Calculated properties

DFT-PBEsol run on AlBN₂ in P3m1, -3% biaxial strain in the (0001) plane finished: V/N = 7.7 Å^3/atom
DFT (LDA) run on AgAlC₂O₆ in R3̄ finished: V/N = 9.7 Å^3/atom
DFT-PBE run on zinc-blende InAs in F-43m finished: V/N = 29.6 Å^3/atom [measured: volume = 27.79 Å³/atom (diffraction)]
DFT-PBEsol run on Zr₂Ti₃N₅ in C2/m finished: V/N = 10.4 Å^3/atom
DFT (r2SCAN) run on Cd₃HgS₂Se₂ in Cm finished: V/N = 27.3 Å^3/atom
Stillinger-Weber (force field) run on Cd₄S₃Se in Cm, -4.5% biaxial strain in the (001) plane finished: V/N = 23.9 Å^3/atom
SevenNet-l3i5 (machine-learned potential) run on Cu₂ClI in Pmc2₁ finished: V/N = 23.8 Å^3/atom
MACE-MPA-0 (machine-learned potential) run on Pa₃Sb₄ in I4̄3d finished: V/N = 27.0 Å^3/atom
GFN1-xTB (tight binding) run on SnSi₃Ge₄ in Amm2 finished: V/N = 24.1 Å^3/atom
DFT-PBEsol run on InMnO₃ in P6₃/mmc, no spin finished: V/N = 10.9 Å^3/atom
PBE+D3(BJ) run on NbSSe in R3m finished: V/N = 19.7 Å^3/atom
DFT-PBE run on TlO₄Cl in F4̄3m finished: V/N = 19.7 Å^3/atom [measured: volume = 18.36 Å³/atom (diffraction)]
DFT-PBE run on Cd₅S₃Se₂ in R3m finished: V/N = 27.5 Å^3/atom
DFT (LDA) run on Au2PdIn in P4/mmm finished: V/N = 16.7 Å^3/atom
PBE+U run on thortveitite-type manganese pyrophosphate finished: V/N = 11.9 Å^3/atom [measured: volume = 11.45 Å³/atom (diffraction)]
MACE-MPA-0 (machine-learned potential) run on CsCl-type rhodium aluminide finished: V/N = 13.5 Å^3/atom
MACE-MPA-0 (machine-learned potential) run on ScHf₂Nb in Pmm2, +0.75% biaxial strain in the (001) plane finished: V/N = 21.5 Å^3/atom
revPBE+D3(BJ) run on hexagonal gallium nitride finished: V/N = 11.5 Å^3/atom [measured: volume = 11.52 Å³/atom (diffraction)]
DFT-PBE run on Cd₂Hg₃SeTe₄ in Imm2 finished: V/N = 34.4 Å^3/atom
DFT (LDA) run on Al₂GaBAs₄ in P4̄2m finished: V/N = 19.9 Å^3/atom
rev-vdW-DF2 run on SbBN2 in P3m1 finished: V/N = 13.5 Å^3/atom
DFT-PBEsol run on SnPb2CGe2 in I-4m2 finished: V/N = 26.0 Å^3/atom
LAK run on TaNb₂CN₂ in P3m1 finished: V/N = 11.3 Å^3/atom
PET-MAD-S 1.6 (machine-learned potential) run on InGaSb2 in R-3m finished: V/N = 25.8 Å^3/atom
DFT-PBEsol run on In₅AlP₄As₂ in Cm, +1% biaxial strain in the (001) plane finished: V/N = 25.7 Å^3/atom
GFN1-xTB (tight binding) run on Co4GeSi3 in R3, at 1.5 GPa finished: V/N = 11.5 Å^3/atom
MACE-MPA-0 (machine-learned potential) run on Mg₂Zn₂SiGeO₈ in Imm2 finished: V/N = 10.3 Å^3/atom
SevenNet-l3i5 (machine-learned potential) run on bismuth-I finished: V/N = 36.9 Å^3/atom [measured: volume = 34.99 Å³/atom (4 K, diffraction)]
PET-MAD-S 1.6 (machine-learned potential) run on cadmium telluride in P6₄22, +1% uniaxial strain along [0001] finished: V/N = 31.4 Å^3/atom [measured: unstrained CdTe (F-43m): volume = 34.01 Å³/atom (diffraction)]
PET-OMAD-S (machine-learned potential) run on rock-salt GeS in Fm-3m finished: V/N = 19.0 Å^3/atom [measured: GeS (Pnma): volume = 20.48 Å³/atom (diffraction)]
MACE-MPA-0 (machine-learned potential) run on AgIn in P3m1 finished: V/N = 21.8 Å^3/atom
rVV10 run on CsCl-type HfIr finished: V/N = 18.2 Å^3/atom